First-principles data

Within HSE06@PBE, monoclinic MoS₂Se₂W (space group Cm) is found to have a calculated minimum direct energy gap of 1.942 eV. In experiments on MoS2Se2W (alloy, P63/mmc), the optical gap is 1.74 eV (nanostructure, UV-Vis absorbance).